Calculated properties

- silica (P6422, No. 181): GGA-PBEsol unit-cell parameter a 5.086 angstrom, length of lattice vector c 5.566 angstrom, ρ_calc 2.400 g/cm³, average nearest-neighbour interatomic distance 1.617 angstrom, average distance d_avg from Si to the 4 nearest atoms 1.617 angstrom [observed: a = 4.999, c = 5.457 Å (β-quartz (high temperature), high-temperature phase), density = 2.53 g/cm³ (β-quartz, high-temperature phase)]
- Ni2GeSi, (100) film, about 9 Å thick: DFT-LDA unit-cell parameter a 4.475 angstrom, lattice parameter b 4.561 angstrom, average nearest-neighbour interatomic distance 2.305 angstrom, thickness excluding van der Waals radii 7.991 angstrom
- Ag4Al (R-3m, No. 166), In at the Ag position (next to 9 Ag and 3 Al), 3.57% In substitution: r2SCAN meta-GGA unit-cell parameter a 2.923 angstrom, length of lattice vector c 34.65 angstrom, average nearest-neighbor distance at the 12-coordinate dopant site 2.921 angstrom, change in cell volume per atom 0.982 %
- ZnTiIr2 (Fm-3m, No. 225), W at the Ti position, 12.5% W substitution: GGA-PBE unit-cell parameter a 6.140 angstrom, average nearest-neighbor distance at the 8-coordinate dopant site 2.648 angstrom, change in cell volume per atom 0.674 %
- Y2CdSe4 (I41/amd, No. 141), As at the Se position, 1 in every 16 substituted: GGA-PBEsol unit-cell parameter a 8.186 angstrom, length of lattice vector c 11.70 angstrom, average nearest-neighbor distance at the 4-coordinate dopant site 2.780 angstrom, change in cell volume per atom -0.051 %
- Ca3MnO4 (C2/m, No. 12), Sc at the Ca position (site 1 of 2), 8.33% scandium-substituted, +0.5% equibiaxial strain in (010) ∥ cubic {110}: GGA-PBEsol unit-cell parameter a 10.98 angstrom, lattice parameter b 3.270 angstrom, length of lattice vector c 5.771 angstrom, average nearest-neighbor distance at the 6-coordinate dopant site 2.193 angstrom, change in cell volume per atom -1.017 %
- ZrTaC2 (R-3m, No. 166): GGA-PBEsol unit-cell parameter a 3.209 angstrom, length of lattice vector c 15.80 angstrom
- ZrMoIr2Si2 (Pmn21, No. 31): r2SCAN meta-GGA unit-cell parameter a 3.803 angstrom, lattice parameter b 6.476 angstrom, length of lattice vector c 7.325 angstrom
- Ca2MgPtPd (Imm2, No. 44): GGA-PBE unit-cell parameter a 4.342 angstrom, lattice parameter b 8.872 angstrom, length of lattice vector c 5.908 angstrom, ρ_calc 5.924 g/cm³, average nearest-neighbour interatomic distance 2.841 angstrom, shortest interatomic contact 2.668 angstrom
- ScCo2Si2 (I4/mmm): GGA-PBEsol unit-cell parameter a 3.730 angstrom, length of lattice vector c 9.528 angstrom
- TaNbN2 (Pmm2, No. 25), P at the N position (next to 4 Nb and 2 Ta), 1 in every 16 substituted: GGA-PBEsol unit-cell parameter a 2.891 angstrom, lattice parameter b 2.962 angstrom, length of lattice vector c 5.122 angstrom, average nearest-neighbor distance at the 6-coordinate dopant site 2.339 angstrom, change in cell volume per atom 2.937 %
- KBe2BO3F2 (R32), S substituting for F, 1 in 8: GGA-PBEsol unit-cell parameter a 4.434 angstrom, length of lattice vector c 19.78 angstrom, average nearest-neighbor distance at the doped site 2.077 angstrom, change in cell volume per atom 5.282 %
- beta-gallium nitride, Si at the Ga position, 1 in every 16 substituted: GGA-PBEsol unit-cell parameter a 4.494 angstrom, average nearest-neighbor distance at the 4-coordinate dopant site 1.786 angstrom, change in cell volume per atom -0.154 %
- Sn2S3Se (Imm2, No. 44), Al at the Sn position (next to 4 S and 2 Se), 1 in every 8 substituted: GGA-PBEsol unit-cell parameter a 7.171 angstrom, lattice parameter b 7.483 angstrom, length of lattice vector c 10.42 angstrom, average nearest-neighbor distance at the 6-coordinate dopant site 2.501 angstrom, change in cell volume per atom -2.814 %
- BiSbSe2Te, Hf at the Sb position in a sheet, 1 in every 7 substituted: r2SCAN meta-GGA unit-cell parameter a 4.214 angstrom, thickness excluding van der Waals radii 6.993 angstrom, average nearest-neighbor distance at the 6-coordinate dopant site 2.807 angstrom, change in the in-plane area per atom 1.319 %
- YInN2 (Cmmm), C substituting for N (site 3 of 4), 6.25% C: r2SCAN meta-GGA unit-cell parameter a 6.760 angstrom, lattice parameter b 13.48 angstrom, length of lattice vector c 4.847 angstrom, average nearest-neighbor distance at the 6-coordinate dopant site 2.406 angstrom, change in cell volume per atom 0.778 %
- Li2AgNbS4 (P-42m), Br substituting for S, 25% Br: GGA-PBEsol unit-cell parameter a 6.234 angstrom, length of lattice vector c 5.666 angstrom, average nearest-neighbor distance at the 4-coordinate dopant site 2.804 angstrom, change in cell volume per atom 2.938 %
- GaAlNP (P3m1, No. 156), O at the N position, 1 in every 9 substituted: GGA-PBE unit-cell parameter a 3.519 angstrom, length of lattice vector c 5.834 angstrom, average nearest-neighbor distance at the 4-coordinate dopant site 2.157 angstrom, change in cell volume per atom 1.209 %
- W3NbC3 (Cm, No. 8): GGA-PBEsol unit-cell parameter a 5.223 angstrom, lattice parameter b 3.012 angstrom, length of lattice vector c 10.21 angstrom, ρ_calc 14.29 g/cm³, average nearest-neighbour interatomic distance 2.142 angstrom, average distance d_avg from W to the 3 nearest atoms 2.134 angstrom
- Ni4TiSiO8 (F-43m, No. 216), Bi at the Ni position, 1 in every 8 substituted: GGA-PBEsol unit-cell parameter a 8.329 angstrom, average nearest-neighbor distance at the 6-coordinate dopant site 2.300 angstrom, change in cell volume per atom 6.758 %
- La2Sn (P63/mmc, No. 194): GGA-PBE unit-cell parameter a 5.674 angstrom, length of lattice vector c 6.941 angstrom, ρ_calc 6.804 g/cm³, average nearest-neighbour interatomic distance 3.341 angstrom, average distance d_avg from La to the 11 nearest atoms 3.605 angstrom
- ScAgGe (P31m): r2SCAN meta-GGA unit-cell parameter a 6.882 angstrom, length of lattice vector c 4.033 angstrom
- TaWSSe3 (P3m1), Te substituting for S, 1 in 4: rev-vdW-DF2 unit-cell parameter a 3.365 angstrom, length of lattice vector c 13.03 angstrom, average nearest-neighbor distance at the 3-coordinate dopant site 2.791 angstrom, change in cell volume per atom 3.121 %
- Ga4Te3Se (P3m1, No. 156), Br at the Te position (site 2 of 3), 1 in every 12 substituted: r2SCAN+D3(BJ) unit-cell parameter a 3.998 angstrom, length of lattice vector c 16.70 angstrom, average nearest-neighbor distance at the 3-coordinate dopant site 2.689 angstrom, change in cell volume per atom -0.552 %
- Ti4GaC2Bi (P-6m2, No. 187): GGA-PBE unit-cell parameter a 3.186 angstrom, length of lattice vector c 13.61 angstrom
- filled skutterudite SrFe4Sb12: GGA-PBE unit-cell parameter a 9.217 angstrom [observed: a = 9.181 Å (filled skutterudite)]
- Re3N (P-6m2): GGA-PBEsol unit-cell parameter a 2.801 angstrom, length of lattice vector c 7.113 angstrom, ρ_calc 19.67 g/cm³, average nearest-neighbour interatomic distance 2.281 angstrom, shortest interatomic contact 2.144 angstrom [observed: a = 2.811, c = 7.154 Å]
- Li3Ag3Sn2 (Pmmm, No. 47): GGA-PBEsol unit-cell parameter a 4.073 angstrom, lattice parameter b 4.208 angstrom, length of lattice vector c 8.127 angstrom
- bcc Fe (Im-3m): GGA-PBEsol unit-cell parameter a 2.786 angstrom, ρ_calc 8.581 g/cm³, average nearest-neighbour interatomic distance 2.412 angstrom, shortest interatomic contact 2.412 angstrom [observed: a = 2.866 Å (bcc, polycrystal, 298 K, high-purity vacuum-melted iron), density = 7.86 g/cm³ (bc cubic, 293 K)]
- PtCuAl2 (P4/mmm): GGA-PBEsol unit-cell parameter a 4.078 angstrom, length of lattice vector c 3.288 angstrom
- ScInO3 (R3c, No. 161): GGA-PBE unit-cell parameter a 5.467 angstrom, length of lattice vector c 14.64 angstrom, ρ_calc 5.463 g/cm³, average nearest-neighbour interatomic distance 2.095 angstrom, average distance d_avg from In to the 6 nearest atoms 2.226 angstrom
- indium monotelluride, 2D slab: GGA-PBEsol unit-cell parameter a 4.289 angstrom, thickness excluding van der Waals radii 5.539 angstrom